DFT results

Task: estimate the SCAN+rVV10 result for calcite CaCO3 (R-3c).
Answer: volume per atom 12.2 A^3/atom
In the lab, it shows a volume of 12.27 Å³/atom (diffraction).

Q: What does PBEsol give for orthorhombic KSnH (No. 40)?
A: The volume per atom is 26.6 A^3/atom.

Task: estimate the r²SCAN+SOC result for rhombohedral PdPt$_2$Bi$_2$ (No. 166) (ε$_{biax}$ = -1% in the (0001) plane).
Answer: volume per atom 21.2 A^3/atom

Q: What does HSE06+D3(BJ) give for Hf2TiSe6 (R-3) (+1.5% biaxial strain in the (0001) plane)?
A: The volume per atom is 23.1 A^3/atom.

Q: What does PET-OMAD-S (machine-learned potential) give for tetragonal MgZnGaAl$_2$ (No. 107)?
A: The volume per atom is 18.0 A^3/atom.

Q: What does r²SCAN+SOC give for tetragonal Cs$_5$AgCl$_4$ (No. 139) (uniaxial strain ε = -1.6% along [001])?
A: The volume per atom is 44.3 A^3/atom.

Task: estimate the rVV10 result for La2SeO5 (Aem2).
Answer: volume per atom 17.0 A^3/atom

Q: What does r²SCAN+SOC give for tetragonal BeZn$_2$CdTe$_4$ (No. 111)?
A: The volume per atom is 28.6 A^3/atom.

Q: What does PBEsol give for SrCaBr2 (R-3m)?
A: The volume per atom is 37.7 A^3/atom.

Q: What does rVV10 give for orthorhombic InGaTe$_3$ (No. 36) (uniaxial strain ε = +1.5% along [100])?
A: The volume per atom is 33.6 A^3/atom.

Task: estimate the r2SCAN result for M'-YTaO$_4$ (No. 13) (ε$_{biax}$ = -1.5% in the (010) plane).
Answer: volume per atom 12.1 A^3/atom
As measured, unstrained YTaO4 (P2/c) has a volume of 12.25 Å³/atom (diffraction).

Q: What does rVV10 give for monoclinic PtSiS$_3$ (No. 12)?
A: The volume per atom is 21.4 A^3/atom.